Benchmark for C10H7BrN2 (P21/c)

Volume
- calculated, r2SCAN+rVV10: 10.58 Å³/atom
- measured: 11.02 Å³/atom (120 K, diffraction)